Within BEEF-vdW, Zn2ScPd2 (space group C2/m, No. 12) is found to have an E_form of -0.61 eV per atom. Sr2PdPtPb6 (space group Amm2, No. 38) (at the lattice parameters of Sr2PdPtSn6) was studied in optB88-vdW, where its density of states within about 0.2 eV of the Fermi energy equals 0.344 states/eV per atom. Within DFT (r2SCAN), NbVRu (space group I4mm, No. 107) is found to have a density of 9.095 g/cc, a mean nearest-neighbour (NN) spacing of 2.657 Å, a unit-cell parameter a of 3.084 Å, a lattice parameter c of 9.404 Å and a mean distance between the vanadium site and the 14 closest atoms of 2.857 Å. Mg6Al2N (space group Fm-3m, No. 225) was studied in DFT (r2SCAN), where its E_form equals -0.19 eV per atom. Within hybrid DFT (HSE06), Mg6S2Te3Se (space group P1, No. 1) is found to have an average electron effective mass of 0.21 m_0. Ag2Ni2AsP (space group P4mm, No. 99) was studied in hybrid DFT (HSE06), where its density of states within about 0.2 eV of the Fermi energy equals 0.527 states/eV per atom. Sr2Mg2HfScPd4 (space group C222) was studied in HISS+SOC, where its calculated VBM–CBM gap equals 0.00 eV. La3Au3Bi2SbH3 (space group R3, No. 146) was studied in PET-OMAD-S (machine-learned potential), where its C44 equals 36.23 GPa, its Poisson's ratio (Hill) equals 0.322, its longitudinal sound velocity vl (polycrystalline) equals 3.120 km/s, its polycrystalline transverse sound velocity equals 1.599 km/s and its elastic Debye temperature θD equals 193.4 K. Pt2Cu3 (space group R-3m, No. 166) (-1.2% (0001) biaxial strain) was studied in r²SCAN+D3(BJ), where its V/N equals 12.8 Å³ per atom. Be3Zn3TeSe5 (space group Cm, No. 8) was studied in MACE-MPA-0 (machine-learned potential), where its polycrystalline transverse sound velocity equals 2.549 km/s and its elastic Debye temperature θD equals 304.3 K. Within hybrid DFT (HSE06), CaLa3 (space group P-6m2, No. 187) (at the lattice parameters of CaY3) (remark: doubtful) is found to have an average Fermi velocity of 2.397 10⁵ m/s. NaZnSb (space group F-43m, No. 216) was studied in DFT (r2SCAN), where its V/N equals 24.7 Å³ per atom. Measurements on NaZnSb (P4/nmm) find a volume of 24.61 Å³/atom (diffraction).